Simulation summary

Compound & Symmetry & System & expt. & Functional & Remark & Result \\
\hline
Pt-Cu-Al compound Pt$_2$CuAl & Pmmm & - & - & PET-MAD-S 1.6 (machine-learned potential) & - & ΔH$_f$ -0.7 eV per atom \\
antimony(III) oxychloride & P4/nmm & - & SbOCl (P21/c): volume = 22.66 Å³/atom (diffraction) & r2SCAN+D4 & - & mean atomic volume 18 Å^3/atom \\
NbCoMo4 & Cmm2 & +1.6% biaxial strain in the (001) plane & - & PET-MAD-S 1.6 (machine-learned potential) & without LO-TO splitting & highest-frequency Γ mode without LO–TO splitting 225 1/cm \\
defect chalcopyrite magnesium gallium selenide & - & - & - & r2SCAN & without LO-TO splitting & highest-frequency Γ mode without LO–TO splitting 284 1/cm \\
Ti-Nb-Al compound TiNb$_2$Al$_9$ & Fmmm & pressure: 5 GPa & - & r2SCAN & - & lowest zone-center optical phonon frequency (negative if imaginary) 136.4 1/cm \\
ordered InAs$_{0.8}$Sb$_{0.2}$ & I-4m2 & under uniaxial strain of +0.8% in the [001] direction & - & HSE06 & - & calculated lowest direct bandgap 0.178 eV \\
Nb-Ni-Al compound Nb$_2$NiAl$_3$ & P6$_3$/mmc & - & - & LDA & - & ΔH$_f$ -0.5 eV per atom \\
AsGaHRb & P3m1 & - & - & PBEsol+D3 & - & calculated lowest direct bandgap 0.892 eV \\